Calculated properties

According to r²SCAN, scandium(III) sulfide [#167] has a bulk elastic modulus of 88 GPa.
At the r²SCAN level, YCo3Ag3 [I4/mmm] shows a calculated band gap of 0.00 eV.
At the r²SCAN level, Pr2RhPt3 [#194] shows a projected density of states (PDOS) of platinum d orbitals at EF of 0.44 per eV per Pt atom.
According to r²SCAN, ScGe3N5 [#11] has a D_calc of 5.01 g cm⁻³, an energy relative to the most stable decomposition products of 40 meV atom⁻¹ and a cohesive energy of 4.97 eV per atom.
According to r²SCAN+rVV10, CrHfO5 [#92] has a D_calc of 4.96 g cm⁻³, an energy relative to the most stable decomposition products of 29 meV atom⁻¹ and a cohesive energy of 6.12 eV per atom.
At the r²SCAN level, Nb3Ge5 [#71] shows a total magnetic moment per atom of 0.00 μB/atom.
At the r²SCAN+rVV10 level, As2TeS2 [#62] shows a volume of 24.4 Å^3/atom.
According to r²SCAN+rVV10, AgTaSb2Te6 [#147] has a formation enthalpy of -0.16 eV per atom.
At the r²SCAN+U level, BiW2O7 [#2] shows a D_calc of 8.60 g cm⁻³ and an energy relative to the most stable decomposition products of 32 meV atom⁻¹.
According to r²SCAN+U, MnFe2IrO6 [#148] has a total magnetic moment per atom of 0.40 μB/atom.
At the the RPA on the bulk modulus (on r²SCAN's orbitals) level, MgMo2N4 [R-3m] shows a RPA bulk modulus of 281 GPa.
At the r²SCAN level, La3Ag3Al2 [P21/m] (remark: the magnetic order is undecided) shows a largest site-resolved magnetic moment of 0.22 μ_B, an absolute value of the spin polarization at EF of 11 % and an energy change from FM to the most stable non-FM ordering of -1 meV per magnetic atom.
According to r²SCAN, SrV2O4Se2 [#2] (remark: the magnetic order is undecided) has a total magnetic moment per atom of 0.16 μB/atom.
At the r²SCAN level, Y3Fe4Rh2Si6 [#139] shows a largest site-resolved magnetic moment of 2.63 μ_B, a μ_0M_s of 0.49 T, an absolute value of the spin polarization at EF of 20 % and an energy change from FM to the most stable non-FM ordering of 7.1 meV per magnetic atom.
At the r²SCAN+rVV10 level, Ga2Te5 [I4/m] shows a bulk elastic modulus of 24 GPa.
At the r²SCAN+U level, Y2AgNiO5 [Immm] shows a formation enthalpy of -2.44 eV per atom.
According to r²SCAN, V3SnC [#221] has a bulk elastic modulus of 152 GPa.
According to r²SCAN+rVV10, WMo2O7 [#14] (remark: the magnetic order is undecided) has a largest site-resolved magnetic moment of 0.20 μ_B, a μ_0M_s of 0.00 T, an absolute value of the spin polarization at EF of 0.00 % and an energy change from FM to the most stable non-FM ordering of -1 meV per magnetic atom.
At the HSE level, Lu2B4O9 [#5] shows a calculated band gap of 6.29 eV.
At the GGA-PBEsol level, CoMnN2 [#115] shows a volume of 9.3 Å^3/atom.
At the r²SCAN level, ZnIn2As2Te [Pmn21] shows a D_calc of 5.55 g cm⁻³ and an energy relative to the most stable decomposition products of 6 meV atom⁻¹.
At the r²SCAN level, SnGe5Si [#5] shows a D_calc of 5.06 g cm⁻³, an energy relative to the most stable decomposition products of 26 meV atom⁻¹ and a cohesive energy of 3.88 eV per atom.
At the HSE06+D3 level, Bi4Te5 [R3m] (remark: without spin-orbit coupling) shows a calculated band gap of 0.50 eV.
At the r²SCAN+rVV10 level, GeS3 [#5] shows a volume of 24.3 Å^3/atom.
According to r²SCAN+rVV10, MnGaAlS4 [#156] has a D_calc of 3.24 g cm⁻³, an energy relative to the most stable decomposition products of 33 meV atom⁻¹ and a cohesive energy of 4.27 eV per atom.
At the r²SCAN+U+rVV10 level, MnB2O4 [#60] shows a largest site-resolved magnetic moment of 4.18 μ_B, a μ_0M_s of 0.00 T and an energy change from FM to the most stable non-FM ordering of -1 meV per magnetic atom.
At the r²SCAN+rVV10 level, BaSr3Ag4Bi4 [C2/m] shows a calculated band gap of 0.00 eV.
At the r²SCAN level, Zr2Mn3Fe [#40] shows a largest site-resolved magnetic moment of 3.16 μ_B, a μ_0M_s of 0.00 T, an absolute value of the spin polarization at EF of 0.00 % and an energy change from FM to the most stable non-FM ordering of -36 meV per magnetic atom.
At the r²SCAN level, RbTiCdAs2 [I-4m2] shows a D_calc of 4.81 g cm⁻³, an energy relative to the most stable decomposition products of 122 meV atom⁻¹, a cohesive energy of 3.07 eV per atom and a density of states at the Fermi level of 0.56 per eV per atom.
At the r²SCAN+rVV10 level, ZrMo2O8 [C2/m] shows a volume of 14.3 Å^3/atom. Experiment gives ZrMo2O8 (C2/c) a volume of 13.00 Å³/atom (diffraction).
At the r²SCAN level, NiPd5Te [#123] shows a total magnetic moment per atom of 0.00 μB/atom.
At the r²SCAN+DMFT at 600 K with a fixed double counting, paramagnetic level, cobalt(II) sulfide [#136] (double counting: fixed, bands: r2scan, kelvin: 600) shows a DMFT bandgap Eg in the PM phase of 0.0 eV, a DMFT long-time local moment along one axis in the paramagnetic state, maximum over sites of 0.71 μ_B and a maximum instantaneous local moment along a single axis (DMFT) of 1.67 μ_B.